Calculated properties

Crystal, Space group, System, Theory, Remark, Result, experiment
stishovite (SiO₂), P4₂/mnm, "(110) surface, 6.0 Å thick", DFT-PBE, -, conduction band minimum below the vacuum level 4.14 eV, SiO2 (phase not stated): electron affinity 0.9 eV
LiCoO2, P63mc, "(11-20) surface, 7.1 Å film", DFT-PBE, -, specific surface energy 1.98 J m-2, -
PdTa2S2Se4, Cm, "sheet, 2 layers", r²SCAN+rVV10, doubtful, work function Φ 5.43 eV, -
Sc₂SeTe₂, R3̄m, "2D sheet, thickness 1 layer", rev-vdW-DF2, -, cleavage energy 0.35 J m-2, -
Ti₅C₂N₃, I4/mmm, -, DFT-PBE, -, length of lattice vector a 3.026 Å; lattice constant c 21.42 Å, -
intermetallic Al₂Cu, C2/m, "(100) surface, 11.9 Å thick", DFT-PBEsol, -, calculated band gap E_g 0.00 eV, "bulk Al2Cu (Al2Cu type, I4/mcm): band gap 0 eV (a metal, no gap)"
MgZnO2, P3m1, "(11-20) surface, 9.8 Å film", rigid-ion Morse (force field), -, specific surface energy 1.27 J m-2, -
InGaAlP3, P3m1, -, PET-OMAD-S+D3(BJ) (machine-learned potential), -, bulk modulus B 79 GPa, -
Ir₃NiGe₂Si₂, Fmm2, -, DFT-r2SCAN, -, volume per atom 13.8 A^3/atom, -
Nb₃B₂ (niobium boride), P4/mbm, "(100) surface, 12.4 Å thick", DFT-PBEsol, doubtful: it includes the strain energy of another functional's geometry, specific surface energy 3.43 J m-2, -
K2TaNbO6, I4mm, -, DFT-PBEsol, -, volume per atom 12.7 A^3/atom, -
ilmenite-type SnMgO₃, -, "(0001) surface, 18.8 Å thick", HSE06@PBE, -, calculated band gap E_g 4.53 eV, "SnMgO3 (phase not stated): optical gap 3.38 eV (film, direct allowed, spray-deposited from 1:1 Mg:Sn solution, annealed at 500 C, Tauc plot)"
argutite (GeO₂), -, "(001) surface, 7.2 Å thick", DFT-PBEsol, -, conduction band minimum below the vacuum level 6.47 eV, -
CdMgZn2O4, Amm2, -, DFT-r2SCAN, -, calculated band gap E_g 1.14 eV, -
orthorhombic Ta₃N₅, -, -, MACE-MPA-0 (machine-learned potential), -, volume per atom 12.9 A^3/atom, volume 12.73 Å³/atom (diffraction)
MgGeO₃, C2/m, "neutral Ge-on-Mg antisite defect (Ge_Mg), supercell of 30 atoms", PBE+D3, -, calculated widest DOS gap near the Fermi level E_F 1.597 eV; calculated gap between the highest occupied and lowest unoccupied levels 1.205 eV, "undoped MgGeO3 (Pbca): optical gap 5.68 eV (polycrystal, 295 K, diffuse reflectance)"
tetragonal TiPbO₃, P4mm, "Ti-site Bi (Bi_Ti), x_Bi = 12.5%", DFT-PBEsol, -, total spin moment per cell 0.999 μB; highest spin moment of any atom 0.183 μB, -
Au₂S₃ (gold sulfide), Fdd2, "(010) surface, 10.8 Å thick", DFT-PBE, -, average nearest-neighbor distance 2.351 Å; extent of the slab's atomic coordinates along the surface normal 10.36 Å; minimum nearest-neighbour distance 2.224 Å, -
SnSi2, Imma, -, PET-MAD-S 1.6 (machine-learned potential), -, volume per atom 24.6 A^3/atom, -
HgZnSTe, P3m1, "(112̄0) surface, 4.3 Å thick", PBE+D3, doubtful: it includes the strain energy of another functional's geometry, specific surface energy 0.36 J m-2, -
alpha-GeTe, -, "(112̄0) surface, 8.4 Å thick", DFT (LDA), -, calculated direct band gap 0.793 eV, -
Y3Si2I, P-3m1, "neutral Si interstitial, 24-atom cell", DFT-PBEsol, -, maximum host-atom displacement 2.298 Å, -
Zr₃TaC₄ (zirconium tantalum carbide), Pm3̄m, -, DFT-PBE, doubtful: it includes the strain energy of another functional's geometry, ΔH_mix relative to TaC (Fm3̄m) and ZrC (Fm3̄m) -14.67 meV/atom, -
intermetallic Rh₃Co₂Al₅, C2/m, -, DFT-PBE, -, E_form -0.87 eV/atom, -